Calculated properties

Formula & Space group & System & measured & Method & Remark & Result \\
\hline
MgZnS2 & P-4m2 & - & - & G0W0 with the Wannier-Mott model (from r²SCAN) & with the binding by the Wannier-Mott model & theoretical optical gap by G0W0 and the Bethe-Salpeter equation 4.32 eV; energy of the lowest direct exciton by G0W0 and the Bethe-Salpeter equation 4.32 eV \\
Ti2Ta2NbC5 & C2/m & - & - & r2SCAN & - & volume 11 Å³/atom \\
Zn2TeSe & P-4m2 & - & ZnSe0.5Te0.5 (alloy, F-43m): band gap = 2.12 eV & HSE06+D3 & - & theoretical least direct gap 2.03 eV; theoretical band gap with spin-orbit coupling 1.78 eV; density 5.65 g/cm³; energy above competing phases 24 meV/atom \\
Be2Si2As3P & C2 & - & - & a fit to the RPA's screening (on r²SCAN's bands) & - & inverse range of the screening 1.25 Å⁻¹ \\
Mn2Fe & I4/mmm & - & - & r²SCAN+DMFT at 600 K with a fixed double counting & - & magnetic ions' share of the states at the poorer edge of the gap by DMFT, taken as 0 if there is no gap or a wide band sets it 0.00 % \\
BaW2TeO9 & P21 & - & volume = 13.97 Å³/atom (293 K, diffraction) & r2SCAN & - & volume 14 Å³/atom \\
SrV2O5 & Pmmn & (101) slab & - & r2SCAN & - & surface energy 0.8 J/m2 \\
MnPd5H4 & Cmmm & - & - & r2SCAN & - & density 9.80 g/cm³; energy above competing phases 15 meV/atom; cohesive energy 3.50 eV/atom; states at Fermi level 0.16 per eV per atom \\